Calculated properties

revPBE gives the HT-clinoenstatite MgSiO₃(001) surface (7.4 Å film) an electron affinity of 3.1 eV.
r²SCAN gives the LaLuCO(11-20) surface (R3m) (7.1 Å film) an electron affinity of 1.8 eV.
r2SCAN0 gives a nanosheet of ZnWO₄ (zinc tungsten oxide) (C2/c) (2 layers) an electron affinity of 3.6 eV.
r²SCAN gives the (010) surface of AlNbO₄ (aluminum niobium oxide) (Pnc2) (4.6 Å film) an electron affinity of 4.8 eV.
PBE predicts that the rhombohedral In₂O₃(0001) surface (9.7 Å film) has an electron affinity of 5.0 eV. When In2O3 (Ia-3) is measured, the electron affinity is 4.5 eV.
HSE06 predicts that the rutile HfO₂(001) surface (9.6 Å film) has an electron affinity of 1.7 eV. In the lab, HfO2 (phase not stated) shows an electron affinity of 2.5 eV.
PBE+D3(BJ) predicts that a film, in (10-11) orientation, of CaZn₂Sb₂ (calcium zinc antimonide) (about 14 Å thick, with Sn for the outermost Zn) has an electron affinity of 3.3 eV.
PBEsol gives a neutral S-on-W antisite defect in a sheet of WS₂ (tungsten sulfide) (36-atom cell) an electron affinity of 4.8 eV.
PBEsol gives the SnSi₂Ge₃(11-20) surface (P3m1) (8.1 Å film, hydrogen-capped) an electron affinity of 3.4 eV.
r²SCAN predicts that the (11-20) surface of Cd₄ZnTe₅ (cadmium zinc telluride) (R3m) (6.8 Å film) has an electron affinity of 3.6 eV.
optB86b-vdW predicts that a nanosheet of WSSe (Pm) (2 layers) (remark: doubtful) has an electron affinity of 3.9 eV.
HSE06@PBE predicts that a nanosheet of α-GeSe (Pnma) (3 layers) has an electron affinity of 3.4 eV. When GeSe (Pnma) is measured, the electron affinity is 4.27 eV (ionisation energy less the band gap).
r²SCAN gives the antifluorite K₂Te(111) surface (9.5 Å film) an electron affinity of 1.1 eV.
HSE06 predicts that the (110) surface of rutile (TiO₂) (9.6 Å film) has an electron affinity of 5.5 eV. Measurements on TiO2 (rutile, P42/mnm) find an electron affinity of 4 eV (single crystal, vacuum-reduced n-type, derived using Au work function 4.9 eV, Au Schottky barrier height).
HSE06@PBE predicts that the (11-20) surface of Ga₂AlP₃ (gallium aluminum phosphide) (P3m1) (3.9 Å film) has an electron affinity of 3.4 eV.
PBE+D3(BJ) gives a sheet of tetradymite-type Sb2SeTe2 (R-3m) (1 layer) an electron affinity of 4.2 eV.
optB88-vdW predicts that a nanosheet of ZrSn₃Se₈ (zirconium tin selenide) (P-3m1) (1 layer) has an electron affinity of 6.2 eV.
optB86b-vdW gives a sheet of Sn2PtS3Se3 (Cm) (1 layer) (remark: doubtful) an electron affinity of 4.9 eV.
PBEsol predicts that the (010) surface of Mg₂SnO₄ (magnesium tin oxide) (Pbam) (4.9 Å film) has an electron affinity of 3.3 eV.
PBE gives the zinc-blende GaN(110) surface (F-43m) (11.1 Å film) an electron affinity of 4.1 eV. In experiments on GaN (wurtzite, P63mc), the electron affinity is 4.1 eV (298 K).
PBEsol gives the SnGeSi(100) surface (Imm2) (6.2 Å film, hydrogen-capped) an electron affinity of 3.4 eV.
LDA gives the (11-20) surface of Ga3P2As (P3m1) (3.9 Å film) an electron affinity of 3.8 eV.
r²SCAN gives the (11-20) surface of ferroelectric LiNbO3 (R3c) (10.3 Å film) an electron affinity of 3.7 eV. In the lab, LiNbO3 (R3c) shows an electron affinity of 1.5 eV.
PW91 predicts that the Tl₂CdGeTe₄(100) surface (I-42m) (4.2 Å film) has an electron affinity of 4.3 eV.